compound & space group & case & theory & remark & result & measured \\
\hline
TiHfSi & P63/mmc, No. 194 & (0001) in-plane biaxial strain of +2.4%, no out-of-plane cell relaxation & DFT-PBEsol & without LO-TO splitting & highest zone-center phonon frequency 310 cm⁻¹ & - \\
ordered AlAs0.25Sb0.75 & R3m, No. 160 & +2% (0001) biaxial strain & DFT-PBEsol & - & lattice constant a 4.356 Å; lattice constant c 41.40 Å; density 4.013 g/cm³; mean distance to the nearest neighbour 2.608 Å; shortest distance from Al to its first shell of neighbours 2.469 Å; longest distance from Al to its first shell of neighbours 2.669 Å & - \\
LaCuHf2O6 & P4/mmm & - & DFT-PBE & - & bulk modulus 167 GPa & - \\
ordered AlP0.5As0.5 & P3m1, No. 156 & in the unit cell of Ga2PAs & DFT-PBE & - & lowest optical phonon at the zone centre (negative if imaginary) 62.94 cm⁻¹; mean electronic relative permittivity 8.833; long-wavelength refractive index (mean over directions) 2.972 & - \\
wurtzite ZnS & P63mc, No. 186 & uniaxial [11-20] strain of -1.2% & PBEsol+D3(BJ) & - & hole mass (harmonic mean over directions) 0.450 m_e; energy relative to the unstrained cell 0.766 meV/atom; uniaxial stress, positive in tension -1.000 GPa & unstrained ZnS (P63mc): hole mass = 1.4 m_e (along c, top) \\
YLuO3 & P63/mmc & -3.6% uniaxial strain along [0001], other dimensions held & MACE-MPA-0 (machine-learned potential) & - & energy relative to the unstrained cell 13.44 meV/atom; uniaxial stress, positive in tension -8.346 GPa & - \\
NbW2C3 & P63/mmc, No. 194 & - & PW91 & - & volume 12.4 Å³ per atom & - \\
NaLaZr2O6 & P4/mmm & - & MACE-MPA-0 (machine-learned potential) & - & elastic constant C44 46.95 GPa; Poisson's ratio (Hill average) 0.317; longitudinal speed of sound in a polycrystal 7.130 km/s; transverse speed of sound in a polycrystal 3.690 km/s; elastic Debye temperature 505.9 K & - \\